Computed values

Y2AlN3 in Immm (+0.8% biaxial strain in the (010) plane) was studied in HISS, where its computed minimum vertical band gap equals 2.911 eV.
Within r²SCAN, In3Al3PAs5 in P3m1 is found to have a computed minimum vertical band gap of 1.189 eV.
HgB2C8As8 in P-3m1 was studied in r²SCAN, where its computed minimum vertical band gap equals 0.631 eV.
Cs2SrCdCl6 in Fm-3m (-1.6% biaxial strain in the (110) plane) was studied in DD-PBE0, where its computed minimum vertical band gap equals 7.503 eV.
Within HSE, Sr2Mg3O5 in Immm (+1.6% uniaxial strain along [001]) is found to have a computed minimum vertical band gap of 3.327 eV, a total energy per atom referenced to zero strain of 1.906 meV/atom and an axial stress under uniaxial loading (tensile positive) of 2.908 GPa.
Within GGA-PBEsol, barium cadmium tantalate in P-3m1 is found to have a computed minimum vertical band gap of 3.670 eV.
In the lab, Mg0.5Zn0.5O (alloy, P63mc) shows a band gap of 4.5 eV (film). ordered Mg0.5Zn0.5O in P4/mmm (-3% uniaxial strain along [110]) was studied in r²SCAN+D3(BJ), where its computed minimum vertical band gap equals 3.759 eV.
Within HSE, Al4NP2As in R3m is found to have a computed minimum vertical band gap of 0.479 eV and a directionally averaged hole effective mass (harmonic mean) of 0.331 mₑ.
Within HSE06+D3(BJ), SnPtS4 in P-3m1 (+1.5% uniaxial strain along [1-100]) is found to have a computed minimum vertical band gap of 2.194 eV.
Within GGA-PBEsol, AlBN2 in P-4m2 (at 10 GPa) is found to have a computed minimum vertical band gap of 2.939 eV.
Within evGW0@r²SCAN, In2GaAlAs4 in Pmm2 is found to have a computed minimum vertical band gap of 1.083 eV.
SrPb3Se4 in Cmmm was studied in HSE, where its computed minimum vertical band gap equals 1.156 eV.